Simulation summary

When GaCaN (P4/nmm) is calculated with MS-B86bl, the volume is 16 A^3/atom. In experiments on it, the volume is 16.05 Å³/atom (diffraction).
We ran PBEsol on ordered Mg₀.₃₇₅Zn₀.₆₂₅S₀.₈₇₅Se₀.₁₂₅ (P3m1) and found that its harmonic mean of the directional hole effective masses is 0.441 m_e, its Voigt–Reuss–Hill shear modulus is 25.31 GPa, its E_VRH is 67.50 GPa, its elastic stiffness constant C11 is 104.9 GPa and its elastic stiffness constant C12 is 53.02 GPa.
We ran HSE06 on PbGeSTe (Cm) and found that its calculated lowest direct bandgap is 0.985 eV and its harmonic mean of the directional hole effective masses is 0.294 m_e.
When ordered In₀.₄Ga₀.₆N (Imm2) is calculated with PET-MAD-S 1.6 (machine-learned potential), the volume is 13 A^3/atom.
When Al₂Ga₂N₃P (Cmm2) ((001) plane strained biaxially by +1%) is calculated with HSE06, the volume is 13 A^3/atom.
We ran r2SCAN on CaBi2SnO6 (R3) (+1% uniaxial strain along [11-20], other dimensions held) and found that its E(ε) − E(0) is 0.677 meV/atom and its tension-positive uniaxial stress is 1.456 GPa.
We ran HSE06 on SrIrCoB2 (I-4m2) (remark: without LO-TO splitting) and found that its highest Γ-point phonon frequency is 693 cm-1.
When Ga₃BAs₄ (R3m) is calculated with r2SCAN, the volume is 20 A^3/atom.
When CrV₃Zr₄Ge₄ (C2/m) (under an applied pressure of 5 GPa) is calculated with PBEsol (remark: without LO-TO splitting), the highest Γ-point phonon frequency is 326 cm-1.
When ordered Hf₀.₅Zr₀.₅As₀.₅P₀.₅ (R3m) is calculated with PET-OMat-S (machine-learned potential), the lowest zone-center optical phonon frequency (negative if imaginary) is 136.7 cm-1.
When Pb₃SrSe₄ (Cmmm) is calculated with HSE06, the calculated lowest direct bandgap is 1.156 eV.
When AuNiMg₂ (Fm3̄m) is calculated with vdW-DF-C09, the volume is 16 A^3/atom.